DFT results

compound & symmetry & case & theory & remark & result & measured \\
\hline
Ta2W2SSe7 & P3m1 & neutral Ta vacancy (site 2 of 2), 48-atom cell & rVV10 & - & average DOS within approximately ±0.4 eV of the Fermi level 0.343 states/eV per atom & - \\
Ni2Au2In & C2/c & Ag_Au center (next to 2 Au, 2 In and 6 Ni), on 1 of 12 sublattice sites & DFT (PBEsol) & - & energy of substitution 0.33 eV & - \\
ytterbium tantalate & P2/c & (0 1 0) surface, 16.0 Å thick & DFT (PBEsol) & - & specific surface energy 0.76 J/m^2 & - \\
Fe4Pt5Ni4 & P-1 & neutral V_Fe center, calculated in a cell of 26 atoms & HISS & doubtful: the cells may be in different spin or electronic states, so their differences needn't come from the stated change & average DOS within approximately ±0.4 eV of the Fermi level 0.271 states/eV per atom; spin polarization near E_F -23.64 %; net magnetic moment of the simulation cell (spin only) 34.04 μ_B; largest local magnetic moment (spin contribution) 3.592 μ_B & - \\
BaCaZnS3 & Cmcm & Hg_Zn center, on 1 of 6 sublattice sites & PBE0 & doubtful: the step to a band edge, which was taken from another method's bands, may not hold here & calculated largest energy gap near the Fermi level 3.915 eV; calculated occupied-unoccupied gap 3.915 eV & - \\
FeCoPd2 & I4/mmm & - & EAM (force field) & - & VRH shear modulus G 58.07 GPa; VRH Young's modulus 157.8 GPa; c11 238.0 GPa; c12 159.0 GPa; c13 168.1 GPa; c33 211.3 GPa & - \\
Li2CaGe & Fm-3m & (110) surface, 13.9 Å film & SCAN+rVV10 & - & average DOS within approximately ±0.2 eV of the Fermi level 0.077 states/eV per atom & - \\
PdTeSe & P21/m & neutral Se vacancy, 48-atom cell & r2SCAN meta-GGA & - & average DOS within approximately ±0.4 eV of the Fermi level 0.423 states/eV per atom & - \\
Mg3Cd3Zn2O8 & C2/m & neutral O vacancy (site 3 of 4), 32-atom cell, from the pure elements & HSE06 hybrid DFT & - & formation energy 3.80 eV & - \\
InGaAl2O6 & R-3 & Ti substituting for In, 1 in 4 & r²SCAN+rVV10 & doubtful: the run may have ended in a false, metastable or unconverged electronic or spin state & energy of substitution -2.98 eV & - \\
beta-CaB2H8 & P42/m & Y_Ca center, on 1 of 4 sublattice sites & r²SCAN+D3(BJ)-ATM & - & calculated largest energy gap near the Fermi level 4.664 eV; calculated occupied-unoccupied gap 0.424 eV & - \\
K3Na3Cd3Sn2PbS12 & C2 & - & DFT-LDA & - & calculated band-gap energy 1.43 eV & - \\
zinc thiogallate & P-42m & Ag_Zn center, on 1 of 4 sublattice sites & DFT (PBEsol) & doubtful: the moment doesn't fit the electron count, so bands are partly filled on this k-mesh & calculated largest energy gap near the Fermi level 1.725 eV; calculated occupied-unoccupied gap 0.000 eV & - \\
Y2CN2O2 & P-3m1 & (11-20) surface, 3.7 Å thick & r2SCAN meta-GGA & - & EA 1.44 eV & - \\
BaZn2Al & R3m & (11-20) surface, 6.5 Å thick & MACE-MPA-0 (machine-learned potential) & - & specific surface energy 0.59 J/m^2 & - \\
RhSi3As2 & P1 & Fe_Rh center (site 2 of 2), on 1 of 6 sublattice sites & r²SCAN+rVV10 & - & net magnetic moment of the simulation cell (spin only) 1 μ_B; largest local magnetic moment (spin contribution) 1.304 μ_B & - \\
Au2GaSb & I-42d & (1 1 0) surface, 6.4 Å thick & HISS & doubtful: it includes the strain energy of another functional's geometry & specific surface energy 0.38 J/m^2 & - \\
L21 MnCo2Si & - & Sb_Si center, on 1 of 8 sublattice sites & AM05 & doubtful: it includes the strain energy of another functional's geometry & energy of substitution 2.03 eV & - \\
Pb4Se3 & C2/m & - & r2SCAN meta-GGA & - & average DOS within approximately ±0.4 eV of the Fermi level 0.365 states/eV per atom & - \\
CoPdGe2Si2 & R3m & (11-20) surface, 4.0 Å thick & HSEsol & - & workfunction 4.65 eV & - \\
MgZn2O3 & Pmn21 & neutral Zn_Mg center, 48-atom supercell, referenced to the pure elements & DFT (PBEsol) & - & formation energy 2.32 eV & - \\
CaAu10Ag2 & P-1 & Zn_Ag center, on 1 of 4 sublattice sites & DFT (PBEsol) & - & energy of substitution -0.65 eV & - \\
La2IrPt3Ga4 & P-4m2 & neutral Ga_i center, calculated in a cell of 30 atoms & DFT (PBEsol) & - & average DOS within approximately ±0.4 eV of the Fermi level 0.511 states/eV per atom & - \\
Zr6NO2 & Pnnm & (001) surface, 19.4 Å film & DFT (PBEsol) & - & specific surface energy 1.91 J/m^2 & - \\
Ba2MgSn6 & P-3m1 & (10-10) surface, 6.0 Å thick & HISS & doubtful: it includes the strain energy of another functional's geometry & specific surface energy 0.41 J/m^2 & - \\
IrAg2Zn5 & C2/m & neutral Zn-on-Ir antisite, 32-atom cell & HSE06 hybrid DFT & - & average DOS within approximately ±0.4 eV of the Fermi level 0.251 states/eV per atom & - \\
Ga3Al4P6As & R3m & neutral Cu_i center, 56-atom supercell, referenced to the pure elements & r²SCAN+rVV10 & - & formation energy 2.06 eV & - \\
Rb2HgO2 & I4/mmm & Cd substituting for Hg, 1 in 9 & AM05 & - & calculated largest energy gap near the Fermi level 2.161 eV; calculated occupied-unoccupied gap 2.161 eV & - \\
IrCu3 & R-3m & - & HSE06 hybrid DFT & - & average DOS within approximately ±0.2 eV of the Fermi level 0.375 states/eV per atom & - \\
Cu2GaAlO4 & Pmma & neutral Cu_Ga center, calculated in a cell of 32 atoms & HSE06 hybrid DFT & doubtful: the run may have ended in a false, metastable or unconverged electronic or spin state & calculated largest energy gap near the Fermi level 0.931 eV; calculated occupied-unoccupied gap 0.000 eV; net magnetic moment of the simulation cell (spin only) 0.500 μ_B; largest local magnetic moment (spin contribution) 0.421 μ_B & undoped CuAl0.5Ga0.5O2 (alloy, R-3m): band gap 2.84 eV (optical absorption) \\
HfW2TiSi4 & Pm & - & DFT-LDA & - & average DOS within approximately ±0.4 eV of the Fermi level 0.454 states/eV per atom & - \\
Mg2Zn3SSe4 & Cm & (0 1 0) surface, 6.0 Å thick & HSE06 hybrid DFT & - & average nearest-neighbor distance 2.401 Å; slab thickness d between the centres of the outermost atoms 4.438 Å; smallest interatomic separation 2.267 Å & - \\